At the LDA level, NaLiNb2O6 in R3 shows a calculated band gap of 3.09 eV.
According to GFN1-xTB (tight binding), Pb4SSe2Te in Pmm2 (-1.5% biaxial strain in the (001) plane) has an energy relative to the unstrained cell of 3.665 meV/atom and a mean in-plane stress, positive in tension of 0.265 GPa.
According to PET-MAD-S 1.6+D3(BJ) (machine-learned potential), Ga₅Al₃S₈ in P3m1, No. 156 has a bulk modulus of 38 GPa.
According to PET-OMAD-S (machine-learned potential), TlGaPAs in R3m (remark: without LO-TO splitting) has a top optical phonon of 327 cm-1.
According to PBEsol, FeNi₂Ge in P4/mmm, No. 123 ((001)-plane biaxial strain: -1%) (remark: not the ground state) has a lattice constant a of 3.495 Å, a lattice constant c of 3.620 Å, a density of 9.232 g/cm³, a mean distance to the nearest neighbour of 2.471 Å, a shortest distance from Ni to its first shell of neighbours of 2.471 Å and a longest distance from Ni to its first shell of neighbours of 2.516 Å.
At the EAM (force field) level, L12 Fe3Al in Pm-3m (remark: without LO-TO splitting) shows a top optical phonon of 281 cm-1.
At the SevenNet-0+D3(BJ) (machine-learned potential) level, GaAlO3 in Cm shows an energy of formation of -2.53 eV/atom.
At the PBE+D3 level, PbCd2Te3 in P3m1 shows a mean electron mass of 0.20 m_e.
At the PBE+D3 level, Ag₂PbSiO₄ in Pmmm, No. 47 shows a density of states within about 0.2 eV of the Fermi level of 0.205 states/eV per atom.
According to HSE06, Au₂BiAlO₄ in P-3m1, No. 164 has a calculated band gap of 0.96 eV.
At the revPBE+D3(BJ) level, zinc-blende indium(III) arsenide ((001)-plane biaxial strain: -3%) shows a volume of 27.6 Å³/atom. In the lab, unstrained InAs (F-43m) shows a volume of 27.79 Å³/atom (diffraction).
At the LDA level, Cu2NiSn in Pm shows an energy of formation of -0.09 eV/atom. Experimentally, Cu2NiSn (alloy, Fm-3m) has a formation enthalpy of -56.39 kJ/mol (298 K, tin solution drop calorimetry).
According to PBE, In₃AlO₆ in R3, No. 146 has a density of 6.485 g/cm³, a mean distance to the nearest neighbour of 2.017 Å, a lattice constant a of 5.392 Å, a lattice constant c of 14.26 Å and a mean distance from the Al site to its 6 nearest neighbours of 1.969 Å.
According to PBEsol, HfGeSiO₆ in P2, No. 3 has a mean electron mass of 0.69 m_e.
At the PBE level, MnP-type VAs in Pnma (+1% biaxial strain in the (010) plane) shows a density of states within about 0.2 eV of the Fermi level of 0.622 states/eV per atom, an energy relative to the unstrained cell of 2.390 meV/atom and a mean in-plane stress, positive in tension of 2.550 GPa.
At the PBEsol level, Al2NP in P-4m2 (+2.4% biaxial strain in the (110) plane) shows an energy relative to the unstrained cell of 9.542 meV/atom and a mean in-plane stress, positive in tension of 4.225 GPa.
At the PBEsol level, WTi3O8 in C2/m (+1% biaxial strain in the (001) plane) (remark: doubtful: the run may have ended in a false, metastable or unconverged electronic or spin state) shows a net moment of 0.06 μB/atom.
According to HSEsol, Sr₂ZrTiO₆ in I4/m, No. 87 has a calculated band gap of 4.21 eV.
According to LAK, η-Ta₂N₃ (remark: doubtful: it includes the strain energy of another functional's geometry) has an energy of formation of -1.16 eV/atom.
According to PBE, TiNbSi₄ in I4/mmm, No. 139 has a volume of 16.7 Å³/atom.
At the PBEsol level, Y2Hf2O5Se2 in I4/mmm (at 4 GPa) shows a static permittivity of 14.3.
At the r2SCAN level, CuP₂ (copper diphosphide) in P2₁/c, No. 14 (remark: doubtful) shows a static permittivity of 14.9.
According to PBE+D3(BJ), InSbNP in P3m1, No. 156 ((0001)-plane biaxial strain: +1%) has a lattice constant a of 3.659 Å, a lattice constant c of 7.884 Å, a density of 5.113 g/cm³, a mean distance to the nearest neighbour of 2.352 Å, a shortest distance from P to its first shell of neighbours of 2.572 Å and a longest distance from P to its first shell of neighbours of 2.572 Å.
At the LDA level, GeZrCSn in P3m1, No. 156 (remark: doubtful: it includes the strain energy of another functional's geometry) shows an energy of formation of 0.41 eV/atom.
According to r2SCAN, Cd₃Co₃B₄O₁₂ in R3, No. 146 has a largest spin moment on one atom of 2.670 μB.
At the GW (G0W0@PBE) level, ε-FeSi in P213 (-4.5% uniaxial strain along [111]) (remark: doubtful: the gap is so narrow that the bands may be crossed or inverted) shows a calculated smallest direct gap of 0.102 eV. Experiment gives unstrained FeSi (P213) a smallest direct gap of 0.08 eV (single crystal, 4.2 K, infrared reflectivity and THz spectroscopy).
At the PBE level, CaMn2Sb2 in P-3m1 (at 2 GPa) shows a net moment of 0.00 μB/atom.
At the PET-OMat-S (machine-learned potential) level, Cr₃Fe₃GaBi in Pm, No. 6 (ε_[100] = -4.5%, uniaxial) shows a volume of 13.8 Å³/atom.
According to r2SCAN, Mo₂PtCo in P3m1, No. 156 has a density of 12.72 g/cm³, a mean distance to the nearest neighbour of 2.658 Å, a lattice constant a of 2.744 Å, a lattice constant c of 8.927 Å and a mean distance from the Pt site to its 12 nearest neighbours of 2.731 Å.
According to PET-OMat-S (machine-learned potential), Ag₂ZnO₂ in P2₁/c, No. 14 has a volume of 15.0 Å³/atom.
At the PET-OMAD-S (machine-learned potential) level, Rb₂VNbO₆ in Fm-3m, No. 225 shows a lowest optical phonon at the zone centre (negative if imaginary) of -335.6 cm⁻¹.
According to PBEsol, double perovskite Cs2AgInBr6 in Fm-3m (at 1.5 GPa) has a lattice constant a of 10.75 Å, a density of 5.170 g/cm³ and a mean distance to the nearest neighbour of 2.896 Å. Measurements on Cs2AgInBr6 (cubic double perovskite, Fm-3m) at ambient pressure find a = 11 Å (powder, XRD).